In the lab, undoped BN (3-layer polytype, R3m) shows an optical gap of 5.95 eV (8 K, micro-photoluminescence). We ran HSE on nitrogen-site oxygen in r-boron nitride (1 of 32 replaced) and found that its computed largest gap near E_F is 5.045 eV and its computed highest occupied to lowest unoccupied eigenvalue gap is 0.000 eV. We ran GGA-PBEsol on a neutral scandium vacancy (site 4 of 4) in AlIn2Sc4N7 (Cm, #8) (42-atom supercell) and found that its computed largest gap near E_F is 1.310 eV and its computed highest occupied to lowest unoccupied eigenvalue gap is 0.000 eV. We ran B3LYP on Cd substituting for Zn in Mg2ZnS3 (Cc) (1 in 6) and found that its computed largest gap near E_F is 4.358 eV and its computed highest occupied to lowest unoccupied eigenvalue gap is 4.358 eV. When Bi3Sb9Se10Cl2Te6 (P1) (far pair) is calculated with r2SCAN+D3(BJ), the computed largest gap near E_F is 0.456 eV and the computed highest occupied to lowest unoccupied eigenvalue gap is 0.000 eV. As measured, undoped Zn2SiO4 (willemite, R-3) has a band gap of 5.4 eV. When zinc-site gallium (site 2 of 2) in zinc silicate-I (1 of 12 replaced) is calculated with HSE, the computed largest gap near E_F is 4.517 eV and the computed highest occupied to lowest unoccupied eigenvalue gap is 0.000 eV. We ran RS-DDH on niobium-site magnesium in rhombohedral perovskite potassium niobium oxide (14.3% Mg-doped) (remark: doubtful: the moment doesn't fit the electron count, so bands are partly filled on this k-mesh) and found that its computed largest gap near E_F is 3.259 eV, its computed highest occupied to lowest unoccupied eigenvalue gap is 0.000 eV, its M_tot per cell is 1.5 μB and its maximum local spin moment is 0.092 μB. When silicon-site arsenic in dibarium silicide (Pnma, #62) (1 of 8 replaced) is calculated with HSE, the computed largest gap near E_F is 0.346 eV and the computed highest occupied to lowest unoccupied eigenvalue gap is 0.000 eV. When oxygen-site nitrogen (site 3 of 4) in FeLa3O6 (Cmc2_1, #36) (8.33% N-doped) is calculated with MS2 (remark: doubtful), the computed largest gap near E_F is 0.869 eV.